First-principles data

Calculations on orthorhombic Al2CoTa (Fmmm, No. 69) with PET-OMat-S (machine-learned potential) yield an incompressibility of 139 GPa. Calculations on NbN (I41md) with PBE yield an incompressibility of 314 GPa. When NbN (hexagonal epsilon-NbN, P63/mmc) is measured, the bulk modulus is 360 GPa (powder, synchrotron XRD in diamond-anvil cell).